According to HISS, Ga2BAs3 (No. 44) (in the Ga2BP3 lattice) has a calculated smallest direct gap of 1.846 eV. At the WC level, LiBaAs (No. 194) shows a calculated VBM–CBM gap of 0.75 eV. At the DFT-PBEsol level, Ca3CoC4 (No. 12) shows a density of states within about 0.2 eV of the Fermi energy of 0.306 states/eV per atom, an isotropic shear modulus μ (Hill approximation) of 33.88 GPa, a Young's modulus E in the Hill approximation of 88.55 GPa, an isotropic Poisson ratio (VRH) of 0.307, a longitudinal wave speed cL in a polycrystal of 6.189 km/s and a transverse sound velocity vt of the polycrystalline aggregate of 3.268 km/s. According to DFT-r2SCAN, BeMgCd2Se4 (P-42m) has an average volume per atom of 24.9 Å3/atom. According to HISS, LiAgGa2S4 (No. 121) has a calculated smallest direct gap of 3.182 eV. At the DFT-r2SCAN level, LaAg2InO4 (No. 164) shows a ΔHf of -1.70 eV/atom. According to DFT-PBEsol, 6H-SiC (P63mc) (+1% biaxial strain in the (10-10) plane, other dimensions held) has a frequency of the lowest Γ-point optical mode (negative values denote imaginary frequencies) of 138.4 cm^-1, a relative permittivity εr (electronic contribution, averaged over directions) of 7.239 and a directionally averaged long-wavelength refractive index of 2.690. In experiments on unstrained SiC (6H, P63mc), the electronic permittivity is 6.7 (300 K). In experiments on unstrained SiC (α, 6H, P63mc), the refractive index is 2.67. At the r2SCAN+D3(BJ) level, 2H β-GaSe (ε_[1-100] = +0.75%, uniaxial) (remark: without LO-TO splitting) shows a highest-frequency Γ mode without LO–TO splitting of 310 cm^-1. Measurements on unstrained GaSe (hexagonal layered (beta), P63/mmc) find a highest zone-centre phonon of 306.4 cm⁻¹ (single crystal, Raman scattering).